First-principles data

Formula & Symmetry & Case & Theory & Result & experiment \\
\hline
Pb4MgS5 & R-3m & at a pressure of 2 GPa & HISS & lowest optical phonon at the zone centre (negative if imaginary) 34.61 cm⁻¹ & - \\
Ag4Cu & I4/mmm & - & LDA & density of states within about 0.2 eV of the Fermi level 0.275 states/eV per atom & - \\
Mn3FeAl4 & P4/mmm & - & PBEsol & density of states within about 0.2 eV of the Fermi level 0.739 states/eV per atom; spin polarisation near the Fermi level -50.80 %; largest spin moment on one atom 2.037 μB & - \\
β′-MoO3 & P21/c & +1% biaxial strain in the (001) plane & PBEsol & lowest optical phonon at the zone centre (negative if imaginary) -66.64 cm⁻¹ & - \\
zinc sulfide & P3m1 & +2.4% equibiaxial strain in (0001) & HISS & calculated smallest direct gap 3.703 eV & unstrained ZnS (zincblende, F-43m): band gap = 3.8 eV (direct) \\
ordered Ge0.5Si0.5O2 & P2/c & - & r²SCAN & calculated smallest direct gap 4.199 eV & - \\
Pd3In & Pm-3m & - & PET-MAD-S 1.6 (machine-learned potential) & volume 16.0 Å³/atom & - \\
Y3LuB4 & Cm & -1.6% equibiaxial strain in (001) & MACE-MPA-0 (machine-learned potential) & volume 17.9 Å³/atom & - \\
RbTlPdF3Br & Pm & -2% equibiaxial strain in (001) & vdW-DF & energy relative to the unstrained cell 2.579 meV/atom; mean in-plane stress, positive in tension -0.856 GPa & - \\
Sc4ZrRh & P4/mmm & - & PBEsol & bulk modulus 74 GPa & - \\
VRh & Cmmm & +1.6% uniaxial strain along [001], other dimensions held & HSE06 & density of states within about 0.2 eV of the Fermi level 0.215 states/eV per atom; mean Fermi velocity 4.380 10⁵ m/s; energy relative to the unstrained cell 4.374 meV/atom; uniaxial stress, positive in tension 6.569 GPa & - \\
Li3CeBi2 & P-3m1 & -0.75% equibiaxial strain in (10-10) & HSE06 & volume 23.6 Å³/atom & unstrained Li3CeBi2 (P-3m1): volume = 23.63 Å³/atom (200 K, diffraction) \\